Computed values

When WTiSe4 (P-3m1) is calculated with PBE+D3(BJ), the ρ_calc is 7.422 g/cm^3, the mean nearest-neighbour (NN) spacing is 2.543 Å, the lattice constant a is 3.354 Å, the lattice parameter c is 25.15 Å and the mean distance between the titanium site and the 6 closest atoms is 2.538 Å.

We ran DFT (PBE) on BaSrNb2O6 (Fm-3m) (-0.75% biaxial strain in the (001) plane) and found that its ρ_calc is 6.224 g/cm^3, its mean nearest-neighbour (NN) spacing is 2.202 Å, its shortest bond length from Nb to its first coordination sphere is 2.029 Å, its distance from Nb to its farthest first-shell neighbor is 2.053 Å and its strain along the (001) plane normal is 0.413 %.

When Cu3Ag3Sn2 (R3m) is calculated with DFT (PBE), the ρ_calc is 9.023 g/cm^3, the mean nearest-neighbour (NN) spacing is 2.744 Å, the lattice constant a is 4.608 Å, the lattice parameter c is 22.57 Å and the average distance from the Cu site to the atoms in its nearest-neighbour shell is 2.958 Å.

When CsCl-type MgRh (Pm-3m) is calculated with DFT (PBEsol), the ρ_calc is 7.209 g/cm^3, the mean nearest-neighbour (NN) spacing is 2.670 Å, the lattice constant a is 3.083 Å and the mean distance between the magnesium site and the 8 closest atoms is 2.670 Å. Experimentally, MgRh (Pm-3m) has a = 3.099 Å (X-ray powder diffraction).

When Ag2ClBr (P4/mmm) is calculated with DFT (PBE), the ρ_calc is 5.839 g/cm^3 and the mean nearest-neighbour (NN) spacing is 2.852 Å.

We ran DFT (PBEsol) on CdHgZnTe3 (Imm2) and found that its ρ_calc is 6.554 g/cm^3, its mean nearest-neighbour (NN) spacing is 2.729 Å, its lattice constant a is 4.486 Å, its b-axis lattice constant is 4.493 Å, its lattice parameter c is 19.14 Å and its mean distance between the tellurium site and the 4 closest atoms is 2.755 Å.

We ran DFT (PBEsol) on TlGaAs2 (P4/mmm) and found that its ρ_calc is 7.993 g/cm^3, its mean nearest-neighbour (NN) spacing is 2.770 Å, its lattice constant a is 3.619 Å, its lattice parameter c is 6.724 Å and its mean distance between the arsenic site and the 13 closest atoms is 3.201 Å.

When Pb5Ge3Si2 (Cm) is calculated with DFT (PBE), the ρ_calc is 6.769 g/cm^3, the mean nearest-neighbour (NN) spacing is 2.659 Å, the lattice constant a is 14.84 Å, the b-axis lattice constant is 4.499 Å, the lattice parameter c is 11.00 Å and the conventional unit cell angle β is 119.0 deg.

When VFeSb (F-43m) is calculated with DFT (PBEsol), the ρ_calc is 8.082 g/cm^3, the mean nearest-neighbour (NN) spacing is 2.480 Å, the lattice constant a is 5.727 Å and the mean distance between the vanadium site and the 4 closest atoms is 2.480 Å. Measurements on VFeSb (F-43m) find a = 5.826 Å (polycrystal, 300 K, powder XRD).

When β-Zr (Im-3m) is calculated with r2SCAN meta-GGA, the ρ_calc is 6.595 g/cm^3, the mean nearest-neighbour (NN) spacing is 3.102 Å, the lattice constant a is 3.581 Å and the shortest distance between zirconium and a neighbouring atom is 3.102 Å. In the lab, it shows a density of 6.45 g/cm³ (β, high-temperature phase, first solid formed on freezing) and a = 3.609 Å (β, bcc, above 863 C).

We ran PBE+D3(BJ) on SnNbS2Se2 (P3m1) and found that its ρ_calc is 5.646 g/cm^3, its mean nearest-neighbour (NN) spacing is 2.585 Å, its lattice constant a is 3.507 Å, its lattice parameter c is 11.97 Å and its mean distance between the niobium site and the 6 closest atoms is 2.561 Å.

When CSi13 (R3) is calculated with r2SCAN meta-GGA, the ρ_calc is 2.436 g/cm^3, the mean nearest-neighbour (NN) spacing is 2.195 Å, the lattice constant a is 9.864 Å, the lattice parameter c is 9.153 Å and the mean distance between the carbon site and the 4 closest atoms is 1.958 Å.

We ran DFT-LDA on Ba2PSbSe6 (Fm-3m) and found that its ρ_calc is 5.662 g/cm^3, its mean nearest-neighbour (NN) spacing is 2.686 Å, its lattice constant a is 10.19 Å and its mean distance between the selenium site and the 2 closest atoms is 2.547 Å.

We ran DFT (PBE) on PbGe (F-43m) and found that its ρ_calc is 6.947 g/cm^3, its mean nearest-neighbour (NN) spacing is 2.790 Å, its lattice constant a is 6.444 Å and its mean distance between the lead site and the 4 closest atoms is 2.790 Å.

We ran DFT (PBEsol) on zinc-blende HfC and found that its ρ_calc is 10.06 g/cm^3, its mean nearest-neighbour (NN) spacing is 2.169 Å, its lattice constant a is 5.010 Å and its mean distance between the hafnium site and the 4 closest atoms is 2.169 Å. In the lab, HfC (Fm-3m) shows a density of 12.7 g/cm³ (ceramic, 298 K).

When CuPt2O3 (I4/mmm) is calculated with DFT (PBE), the ρ_calc is 11.89 g/cm^3, the mean nearest-neighbour (NN) spacing is 2.134 Å, the lattice constant a is 3.240 Å, the lattice parameter c is 13.35 Å and the mean distance between the platinum site and the 6 closest atoms is 2.246 Å.